Simulation summary

Within r2SCAN, cubic Mg3ZnO4 (#217) is found to have a modulus of rigidity (G) of 115 GPa and a Young modulus of 282 GPa.
hexagonal ScHfRe3Al (#186) was studied in r2SCAN, where its modulus of rigidity (G) equals 88 GPa and its Young modulus equals 232 GPa.
tetragonal Ca3Cu2O4Cl2 (#139) was studied in r²SCAN+rVV10, where its modulus of rigidity (G) equals 53 GPa and its Young modulus equals 130 GPa.
Within r2SCAN, rhombohedral Li3Ti3Ta5Co8Si8 (#160) is found to have a modulus of rigidity (G) of 121 GPa and a Young modulus of 301 GPa.
tetragonal HoRh2P2 (#129) was studied in r2SCAN, where its modulus of rigidity (G) equals 59 GPa and its Young modulus equals 160 GPa.
Hf5Si3 (I4/mcm) was studied in r2SCAN, where its modulus of rigidity (G) equals 86 GPa and its Young modulus equals 216 GPa.
orthorhombic V2W7N10 (#25) was studied in r2SCAN, where its modulus of rigidity (G) equals 211 GPa and its Young modulus equals 520 GPa.
Within r2SCAN, tetragonal MnCoPtSn (#131) is found to have a modulus of rigidity (G) of 62 GPa and a Young modulus of 164 GPa.
Within r2SCAN, monoclinic Fe3Ga2 (#12) is found to have a modulus of rigidity (G) of 65 GPa and a Young modulus of 165 GPa.
Within r2SCAN, tetragonal ThCu2Si2 (#139) is found to have a modulus of rigidity (G) of 79 GPa and a Young modulus of 199 GPa.
rhombohedral TlCeSe2 (#166) was studied in r2SCAN, where its modulus of rigidity (G) equals 21 GPa and its Young modulus equals 53 GPa.
Within PBEsol, half-Heusler ScAuSn (F-43m) is found to have a modulus of rigidity (G) of 50 GPa and a Young modulus of 128 GPa.
PbSn2O4 (P42/mbc) was studied in r2SCAN, where its modulus of rigidity (G) equals 17 GPa and its Young modulus equals 46 GPa.
Within r2SCAN, monoclinic SrPt4P6 (#14) is found to have a modulus of rigidity (G) of 68 GPa and a Young modulus of 176 GPa.
Hg4Ti6Ta4O25 (C2) was studied in r²SCAN+U, where its modulus of rigidity (G) equals 45 GPa and its Young modulus equals 117 GPa.
Within r²SCAN+rVV10, orthorhombic Be3Ge2SiAs6 (#43) is found to have a modulus of rigidity (G) of 60 GPa and a Young modulus of 145 GPa.
monoclinic Na2Ba2(O2)3 (#12) was studied in r2SCAN, where its modulus of rigidity (G) equals 33 GPa and its Young modulus equals 85 GPa.
triclinic Ti18Al5Sn7N9 (#1) was studied in r2SCAN, where its modulus of rigidity (G) equals 98 GPa and its Young modulus equals 241 GPa.
Within r2SCAN, trigonal InSi24Sb8 (#164) is found to have a modulus of rigidity (G) of 20 GPa and a Young modulus of 48 GPa.
rhombohedral Pd3Se8 (#148) was studied in r2SCAN, where its modulus of rigidity (G) equals 12 GPa and its Young modulus equals 35 GPa.
hexagonal Sc3IrIn5 (#189) was studied in r2SCAN, where its modulus of rigidity (G) equals 40 GPa and its Young modulus equals 103 GPa.
orthorhombic CsTa9W4GaBi4 (#47) was studied in r2SCAN, where its modulus of rigidity (G) equals 33 GPa and its Young modulus equals 86 GPa.
orthorhombic Rb5Ba4Ta4O16 (#65) was studied in r²SCAN+rVV10, where its modulus of rigidity (G) equals 26 GPa and its Young modulus equals 63 GPa.
Within r2SCAN, monoclinic Nb2O5 (#15) is found to have a modulus of rigidity (G) of 53 GPa and a Young modulus of 145 GPa. Experiment gives Nb2O5 (P2/m) a shear modulus of 58.5 GPa (polycrystal, 295 K, sonic resonance). Experiment gives Nb2O5 (phase not stated) a Young's modulus of 150 GPa (ceramic, 293 K, hot pressed, approximate).
NaNi2ScO6 (C2/m) was studied in r²SCAN+U+rVV10, where its modulus of rigidity (G) equals 35 GPa and its Young modulus equals 89 GPa.
Within r2SCAN, tri-alpha-PbO2-type ZnTa2O6 is found to have a modulus of rigidity (G) of 71 GPa and a Young modulus of 189 GPa.
Within r2SCAN, rhombohedral NaCa3TaO6 (#167) is found to have a modulus of rigidity (G) of 58 GPa and a Young modulus of 146 GPa.
Within r2SCAN, monoclinic Y2Sc2Zr3Ta4C8 (#12) is found to have a modulus of rigidity (G) of 99 GPa and a Young modulus of 239 GPa.
tetragonal Cu8Si (#139) was studied in r2SCAN, where its modulus of rigidity (G) equals 53 GPa and its Young modulus equals 145 GPa.
Within r²SCAN+U, rhombohedral Li3NiFeSc3O8 (#166) is found to have a modulus of rigidity (G) of 79 GPa and a Young modulus of 197 GPa.
Zr2Nb2C3 (C2/m) was studied in r2SCAN, where its modulus of rigidity (G) equals 140 GPa and its Young modulus equals 343 GPa.
MgIn2Al6As8Te (Cmc21) was studied in r2SCAN, where its modulus of rigidity (G) equals 35 GPa and its Young modulus equals 88 GPa.